According to DFT-r2SCAN, tetragonal ThMn2Si2 in I4/mmm has a volume per atom of 18 Å³/atom. In experiments on ThMn2Si2 (I4/mmm), the volume is 16.97 Å³/atom (diffraction).
At the DFT-r2SCAN level, orthorhombic BaCoS2 in Pmmn shows a volume per atom of 23 Å³/atom. Experimentally, BaCoS2 (Cmme) has a volume of 23.35 Å³/atom (diffraction).
According to DFT-r2SCAN, wurtzite lithium chloride has an enthalpy of formation of -2.1 eV per atom. In the lab, LiCl (cubic, Fm-3m) shows a formation enthalpy of -408 kJ/mol.
At the r²SCAN+U level, tetragonal MnMo2Cl6 in P4_2/mmc shows an enthalpy of formation of -1.1 eV per atom.
According to DFT-r2SCAN, MnNiAl in P4mm has a total magnetic moment per atom of 0.0 μB/atom.
According to DFT-r2SCAN, infinite-layer SrCuO2 in P4/mmm has a density ρ of 5.78 g cm⁻³, an energy above the convex hull of competing phases of 9 meV/atom, a cohesive energy of 4.77 eV per atom and a DOS at the Fermi level of 0.05 per eV per atom. In the lab, SrCuO2 (Cmcm) shows a density of 5.32 g/cm³ (single crystal, X-ray density).
According to DFT-r2SCAN, tetragonal BaYMgO2(BO3) in P4bm has a total magnetic moment per atom of 0.0 μB/atom.
According to DFT-r2SCAN, orthorhombic Mn2NiTe in Cmme has a largest atomic magnetic moment of 3.86 Bohr magnetons, a saturation magnetic polarisation J_s of 0.00 T, a modulus of the electron spin polarization P(E_F) of 0.0 % and a ferromagnetic stabilization energy relative to the lowest competing magnetic order of -75.1 meV per magnetic atom.
According to DFT-r2SCAN, trigonal SrMn2As2 in P-3m1 has a largest atomic magnetic moment of 4.07 Bohr magnetons, a saturation magnetic polarisation J_s of 0.00 T and a ferromagnetic stabilization energy relative to the lowest competing magnetic order of -305 meV per magnetic atom. Measurements on SrMn2As2 (P-3m1) find an ordered moment of 3.6 μB (trigonal CaAl2Si2-type, for Mn, neutron diffraction).
According to DFT-r2SCAN, orthorhombic Cr3O2 in Cccm has a density ρ of 4.89 g cm⁻³, an energy above the convex hull of competing phases of 452 meV/atom, a cohesive energy of 4.39 eV per atom and a DOS at the Fermi level of 0.11 per eV per atom.
According to DFT-r2SCAN, tetragonal Mn4Os2TlTe2 in I4/mmm has a volume per atom of 20 Å³/atom.
At the r²SCAN+U level, wurtzite manganese(II) oxide in P6_3mc shows a volume per atom of 13 Å³/atom. Experimentally, MnO (P63mc) has a volume of 13.26 Å³/atom (diffraction).